formula	space group	case	method	remark	result	experimental value
HfS2Se2Zr	-	two-dimensional (2D) nanosheet, +3% biaxial strain in its plane	PET-OMat-S+D3(BJ) (machine-learned potential)	-	energy relative to the unstrained cell 17.96 meV/atom; mean in-plane stress, positive in tension 2.324 N/m	-
zirconium(IV) molybdate	-	two-dimensional (2D) nanosheet, +0.8% uniaxial strain in its plane, at right angles to a shortest lattice vector	PBE+U	-	electron affinity 5.33 eV	-
AlMo3Nb3Pt	R3, #146	-2% uniaxial strain along [0001]	r²SCAN	-	density of states within about 0.2 eV of the Fermi level 1.112 states/eV per atom	-
tetragonal dimanganese antimonide	P4/nmm, #129	-	rSCAN	-	computed band gap 0.00 eV	-
GeSi	P-3m1, #164	-	RPBE	-	volume 22.6 Å³ per atom	-
AlCa2O6Ta	I4/m, #87	-	PBEsol	-	computed smallest direct gap 4.158 eV	-
Cu2F7InV	Imma, #74	-	PBE+U	-	lattice constant a 7.990 Å; lattice constant b 10.95 Å; lattice constant c 7.196 Å	-
SrPbFe4O6	Cmmm	-	PBE	-	formation energy -1.24 eV per atom	-
Ge4SiSn	Imm2, #44	+1% biaxial strain in the (001) plane	GFN1-xTB (tight binding)	-	volume 25.4 Å³ per atom	-
3R-MoS2	R3m	-	GW (G₀W₀@PBE)	-	computed band gap 1.14 eV	-
RuRhCo8	P3m1	-1% uniaxial strain along [11-20]	PBE	-	volume 11.6 Å³ per atom	-
Al3As4Ga	P2/m, #10	+2% biaxial strain in the (100) plane	PBE	-	lattice constant a 5.977 Å; lattice constant b 3.877 Å; lattice constant c 6.708 Å; density 4.811 g/cm³; mean distance to the nearest neighbour 2.667 Å; shortest distance from As to its first shell of neighbours 2.647 Å	-
CuFe5Se6	R-3, #148	+1% biaxial strain in the (0001) plane	PBEsol	-	density of states within about 0.4 eV of the Fermi level 1.001 states/eV per atom; spin polarisation near the Fermi level -38.01 %; largest spin moment on one atom 2.539 μB	-
SnSi11	Cm	-	PBE	-	formation energy 0.05 eV per atom	-
C2N2NbW3	Pmm2, #25	-	PET-OMat-S (machine-learned potential)	-	volume 10.7 Å³ per atom	-
AsIn4P3	Cm, #8	-	PBEsol	-	formation energy -0.20 eV per atom	-
Ge3Pd8Si	P-6m2, #187	on the lattice of Ni8SiGe3	PBE	-	mean distance to the nearest neighbour 2.381 Å; mean distance from the Pd site to its first shell of neighbours 2.581 Å	-
GeO6Si2	C222, #21	+2% biaxial strain in the (001) plane	PET-OMAD-S (machine-learned potential)	-	volume 14.9 Å³ per atom	-
As10Cu4Sn	R3m, #160	-	LAK	-	hole mass (harmonic mean over directions) 0.284 m_e	-
MgCdTe2	I-42d	-	PBEsol	-	static dielectric constant 9.5	-
α-AlF3	R-3c	-	PBE	-	lowest optical phonon at the zone centre (negative if imaginary) 69.41 cm⁻¹; mean electronic relative permittivity 1.938; long-wavelength refractive index (mean over directions) 1.392; birefringence (extraordinary less ordinary index) 0.001	refractive index = 1.38 (at 589 nm)
trizinc divanadate	Cmce, #64	+2.4% biaxial strain in the (100) plane	r²SCAN	-	lattice constant a 5.926 Å; lattice constant b 11.84 Å; lattice constant c 8.457 Å; density 4.768 g/cm³; mean distance to the nearest neighbour 1.805 Å; shortest distance from O to its first shell of neighbours 1.705 Å	Zn3V2O8 (Cmce): a = 6.088, b = 11.489, c = 8.28 Å (single crystal, single-crystal X-ray diffraction, on the paper's own axes); unstrained Zn3V2O8 (Cmce): density = 5000 kg/m³
MoNRu	I-4m2, #119	-	PET-OMat-S (machine-learned potential)	-	volume 11.9 Å³ per atom	-
CaPbTi2O6	P4mm	-	PBE	doubtful	electron effective mass 0.92 electron masses	-